Computed values

HLE16 gives CdHg7S5Se3 (P3m1) a theoretical smallest valence-to-conduction band gap at the same k-point of 0.316 eV.
HSE06+D3 predicts that BiSe2 (C2/m) has an atomic volume of 28 Å³/atom.
PET-OMat-S (machine-learned potential) predicts that AlInNa2Te4 (No. 82) (remark: doubtful: it relaxed to a cell whose proportions differ from the given one's by over 8%; without LO-TO splitting) has a highest Γ-point phonon frequency of 300 cm⁻¹.
GW (G0W0@r2SCAN) gives Ca2CdPBi (No. 36) (-2.25% strain along the [100] axis, no transverse cell relaxation) a theoretical bandgap energy of 0.9 eV.
MS1 gives Al4CuRh3 (No. 123) an atomic volume of 13 Å³/atom.
PBEsol+D3(BJ) predicts that ZnSnO3 (zinc metastannate) (No. 155) has an atomic volume of 11 Å³/atom.
r2SCAN predicts that AlFeNbMg (No. 216) (same cell size and shape as MgNbRuAl) has a net magnetic moment μ of 0.1 μB/atom.
vdW-DF3-opt1 predicts that Pb2Se3 (R-3m) has an electronic density of states near the Fermi level (within about 0.2 eV) of 0.605 states/eV per atom.
PBEsol gives InLa2Te (No. 63) a heat of formation of -1.1 eV per atom.
PBEsol predicts that NiPt4Fe5 (No. 47) has a longest Ni bond length in the first coordination shell of 2.663 Å.
r2SCAN predicts that Ag2HgGeSOTe2 (P1) (+1% biaxial strain in the (001) plane) (remark: doubtful: it relaxed to a cell whose proportions differ from the given one's by over 8%) has a strain energy per atom of 0.449 meV atom⁻¹ and a mean in-plane stress (negative in compression) of 0.346 GPa.
HSE06 predicts that In7AlN8 (Amm2) has a theoretical bandgap energy of 0.9 eV.
PET-OMat-S+D3(BJ) (machine-learned potential) predicts that Zn2Cd2SeTe3 (No. 25) has an atomic volume of 30 Å³/atom.
HSE06 predicts that AgNi3Al4 (No. 115) has an electronic density of states near the Fermi level (within about 0.2 eV) of 0.233 states/eV per atom.
r2SCAN gives SnCoSc2 (No. 123) (remark: doubtful: it relaxed to a cell whose proportions differ from the given one's by over 8%) a net magnetic moment μ of 0.3 μB/atom.
PBEsol gives HfV2N3 (P21/m) an atomic volume of 10 Å³/atom.
HISS gives Cu5AgNi2 (No. 25) (uniaxial strain ∥ [100]: -1%) an atomic volume of 12 Å³/atom.
WC predicts that InAgSeTe (No. 160) (under biaxial strain of +2.4% in the (0001) plane) has an electronic density of states near the Fermi level (within about 0.2 eV) of 0.283 states/eV per atom.
r2SCAN+rVV10 predicts that GaNbZrC (No. 156) (P3m1 site ordering, fraction of unlike pairs = 33%) has an atomic volume of 15 Å³/atom.
HSE06 gives PdAg6 (No. 148) a heat of formation of -0.1 eV per atom.
PBEsol predicts that Pd3RhHf2 (No. 99) has a R(589 nm) of 37.90 %, a refractive index at a wavelength of 589 nm of 2.684, an optical constant k at λ = 589 nm of 1.928, a refractive index at a wavelength of 193 nm of 1.279 and an optical constant k at λ = 193 nm of 2.274.
r2SCAN predicts that TiSiGe (No. 43) (uniaxial strain ∥ [100]: +3%) has an electronic density of states near the Fermi level (within about 0.2 eV) of 0.326 states/eV per atom and an axial stress under uniaxial loading (tensile positive) of 6.859 GPa.
HISS predicts that Zn2WHf5 (No. 139) (remark: doubtful: the cell is unstable against strain in DFT) has a single-crystal elastic constant C44 of 118.8 GPa, a Poisson's ratio from the Hill-averaged bulk and shear moduli of 0.284, a polycrystalline longitudinal sound velocity of 4.180 km/s, a transverse wave speed cT in a polycrystalline solid of 2.296 km/s and a ΘD (elastic) of 283.4 K.
DD-r2SCANH gives TiGeSi2O8 (No. 6) a theoretical smallest valence-to-conduction band gap at the same k-point of 3.709 eV.
PBEsol gives SnCd5S5Se (No. 8) a me* of 0.35 mₑ.
PBEsol gives Sc2TaMn3 (P4/mmm) an electronic density of states near the Fermi level (within about 0.2 eV) of 1.181 states/eV per atom and a spin polarization around the Fermi energy of -72.04 %.
rev-vdW-DF2 predicts that In3B3N4P2 (Amm2) has a theoretical bandgap energy of 0.0 eV.
HSE06 predicts that NaCs3Te4 (No. 71) (uniaxial strain ∥ [001]: +1.6%) has a theoretical smallest valence-to-conduction band gap at the same k-point of 1.581 eV, a strain energy per atom of 0.811 meV atom⁻¹ and an axial stress under uniaxial loading (tensile positive) of 0.336 GPa.
EAM (force field) gives Ni4PdCo3 (No. 12) a Voigt–Reuss–Hill shear modulus of 63.90 GPa, a VRH-averaged elastic modulus E of 170.6 GPa, a Poisson's ratio from the Hill-averaged bulk and shear moduli of 0.335, a polycrystalline longitudinal sound velocity of 5.264 km/s, a transverse wave speed cT in a polycrystalline solid of 2.622 km/s and a ΘD (elastic) of 387.3 K.
rVV10 gives C2H2BClF3N (P-1) an atomic volume of 12 Å³/atom. As measured, it has a volume of 12.98 Å³/atom (173 K, diffraction).
HSE06+D3(BJ) predicts that Sn2SSe3 (No. 8) (Cm site ordering, fraction of unlike pairs = 46%) has a theoretical bandgap energy of 2.4 eV.
PBEsol predicts that YCd2SrTe4 (No. 65) has an atomic volume of 30 Å³/atom.